| Compound | Symmetry | experiment | Functional | Remark | Result |
|---|---|---|---|---|---|
| cubic V23C6 | Fm-3m | - | r2SCAN | - | pressure derivative of the highest mode frequency 4.4 cm-1/GPa; mode Grüneisen parameter γ of the highest optical phonon 1.77; bulk modulus (K) 240 GPa |
| tetragonal Pt5SnP | P4/mmm | - | r2SCAN | - | pressure derivative of the highest mode frequency 3.4 cm-1/GPa; mode Grüneisen parameter γ of the highest optical phonon 2.16; smallest Gruneisen parameter of phonon modes at 50 cm-1 and above 2.16; bulk modulus (K) 218 GPa |
| monoclinic hafnium tritelluride (HfTe3) | P21/m | bulk modulus 45.3 GPa (295 K, high-pressure synchrotron powder diffraction) | r²SCAN+rVV10 | - | pressure derivative of the highest mode frequency 2.7 cm-1/GPa; mode Grüneisen parameter γ of the highest optical phonon 0.50; smallest Gruneisen parameter of phonon modes at 50 cm-1 and above 0.4; bulk modulus (K) 33 GPa |
| β-molybdenum trioxide | - | - | r2SCAN | - | pressure derivative of the highest mode frequency -2.2 cm-1/GPa; mode Grüneisen parameter γ of the highest optical phonon -0.05; bulk modulus (K) 25 GPa |
| tetragonal Nb4CrSi3 | I4/mcm | - | r2SCAN | - | pressure derivative of the highest mode frequency 4.3 cm-1/GPa; mode Grüneisen parameter γ of the highest optical phonon 1.70; smallest Gruneisen parameter of phonon modes at 50 cm-1 and above 0.7; bulk modulus (K) 187 GPa |
| CsCl-type ruthenium monosilicide | Pm-3m | - | r2SCAN | - | pressure derivative of the highest mode frequency 3.1 cm-1/GPa; mode Grüneisen parameter γ of the highest optical phonon 3.74; smallest Gruneisen parameter of phonon modes at 50 cm-1 and above 3.74; bulk modulus (K) 280 GPa |
| orthorhombic yttrium(III) selenide (Y2Se3) | Fddd | - | r²SCAN+rVV10 | - | pressure derivative of the highest mode frequency 4.0 cm-1/GPa; mode Grüneisen parameter γ of the highest optical phonon 0.78; smallest Gruneisen parameter of phonon modes at 50 cm-1 and above 0.2; bulk modulus (K) 46 GPa |
| geikielite (magnesium titanate) | - | bulk modulus 161 GPa (single crystal, high-pressure single-crystal X-ray diffraction) | r2SCAN | - | pressure derivative of the highest mode frequency 3.8 cm-1/GPa; mode Grüneisen parameter γ of the highest optical phonon 0.94; smallest Gruneisen parameter of phonon modes at 50 cm-1 and above 0.78; bulk modulus (K) 177 GPa |
| tetragonal LaB2C2 | P4/mbm | - | r2SCAN | - | pressure derivative of the highest mode frequency 7.4 cm-1/GPa; mode Grüneisen parameter γ of the highest optical phonon 0.90; smallest Gruneisen parameter of phonon modes at 50 cm-1 and above -0.02; bulk modulus (K) 156 GPa |
| monoclinic copper diselenite (CuSe2O5) | C2/c | - | r²SCAN+rVV10 | - | pressure derivative of the highest mode frequency 1.9 cm-1/GPa; mode Grüneisen parameter γ of the highest optical phonon 0.06; smallest Gruneisen parameter of phonon modes at 50 cm-1 and above -0.7; bulk modulus (K) 30 GPa |
| cubic NaCu3Ru4O12 | Im-3 | - | r2SCAN | - | pressure derivative of the highest mode frequency 5.2 cm-1/GPa; mode Grüneisen parameter γ of the highest optical phonon 2.00; smallest Gruneisen parameter of phonon modes at 50 cm-1 and above -1.37; bulk modulus (K) 237 GPa |
| monoclinic palladium diphosphide (PdP2) | C2/c | - | r2SCAN | - | pressure derivative of the highest mode frequency 5.2 cm-1/GPa; mode Grüneisen parameter γ of the highest optical phonon 1.20; smallest Gruneisen parameter of phonon modes at 50 cm-1 and above -0.3; bulk modulus (K) 107 GPa |
| MgHgTe2 | R3m | - | r²SCAN+rVV10 | - | pressure derivative of the highest mode frequency 10.6 cm-1/GPa; mode Grüneisen parameter γ of the highest optical phonon 1.73; smallest Gruneisen parameter of phonon modes at 50 cm-1 and above 1.2; bulk modulus (K) 41 GPa |
| BaMg2(AsO4)2 | R-3 | - | r2SCAN | - | pressure derivative of the highest mode frequency 5.0 cm-1/GPa; mode Grüneisen parameter γ of the highest optical phonon 0.29; smallest Gruneisen parameter of phonon modes at 50 cm-1 and above 0.1; bulk modulus (K) 53 GPa |
| orthorhombic Cu2CdGeTe2Se2 | Fmm2 | - | r²SCAN+rVV10 | - | pressure derivative of the highest mode frequency 5.9 cm-1/GPa; mode Grüneisen parameter γ of the highest optical phonon 1.42; smallest Gruneisen parameter of phonon modes at 50 cm-1 and above -0.2; bulk modulus (K) 60 GPa |
| tetragonal ZrNiP2 | P4/nmm | - | r2SCAN | - | pressure derivative of the highest mode frequency 4.0 cm-1/GPa; mode Grüneisen parameter γ of the highest optical phonon 1.79; smallest Gruneisen parameter of phonon modes at 50 cm-1 and above 1.14; bulk modulus (K) 161 GPa |
| orthorhombic MgV2O5 | Cmcm | - | r²SCAN+U | - | pressure derivative of the highest mode frequency 3.8 cm-1/GPa; mode Grüneisen parameter γ of the highest optical phonon 0.41; smallest Gruneisen parameter of phonon modes at 50 cm-1 and above -2.4; bulk modulus (K) 108 GPa |
| HfNb3O6 | R-3 | - | r2SCAN | - | pressure derivative of the highest mode frequency 6.4 cm-1/GPa; mode Grüneisen parameter γ of the highest optical phonon 1.23; smallest Gruneisen parameter of phonon modes at 50 cm-1 and above -0.78; bulk modulus (K) 152 GPa |
| tetragonal Cd2OS | I-42d | - | r2SCAN | - | pressure derivative of the highest mode frequency 8.9 cm-1/GPa; mode Grüneisen parameter γ of the highest optical phonon 1.67; smallest Gruneisen parameter of phonon modes at 50 cm-1 and above -2.8; bulk modulus (K) 81 GPa |
| orthorhombic gallium oxide (Ga2O3) | Pbcn | Ga2O3 (β, C2/m): bulk modulus 202 GPa | r2SCAN | - | pressure derivative of the highest mode frequency 4.2 cm-1/GPa; mode Grüneisen parameter γ of the highest optical phonon 1.36; smallest Gruneisen parameter of phonon modes at 50 cm-1 and above 0.63; bulk modulus (K) 236 GPa |
| RhPSe | P213 | - | r2SCAN | - | pressure derivative of the highest mode frequency 2.9 cm-1/GPa; mode Grüneisen parameter γ of the highest optical phonon 1.17; smallest Gruneisen parameter of phonon modes at 50 cm-1 and above 0.9; bulk modulus (K) 159 GPa |
| tetragonal TlNi2S2 | I4/mmm | - | r2SCAN | - | pressure derivative of the highest mode frequency 6.5 cm-1/GPa; mode Grüneisen parameter γ of the highest optical phonon 1.03; smallest Gruneisen parameter of phonon modes at 50 cm-1 and above 1.03; bulk modulus (K) 51 GPa |
| PtS2 | R-3m | - | r²SCAN+rVV10 | - | pressure derivative of the highest mode frequency 4.7 cm-1/GPa; mode Grüneisen parameter γ of the highest optical phonon 0.39; smallest Gruneisen parameter of phonon modes at 50 cm-1 and above 0.08; bulk modulus (K) 28 GPa |
| Ta | P-421m | Ta (bcc, Im-3m): bulk modulus 200 GPa | r2SCAN | In frozen waves, with the same functional and other k-points, the mode nearest to the one at 4i cm⁻¹ lies at 11, so that frequency is doubtful | pressure derivative of the highest mode frequency 1.7 cm-1/GPa; mode Grüneisen parameter γ of the highest optical phonon 1.48; bulk modulus (K) 204 GPa |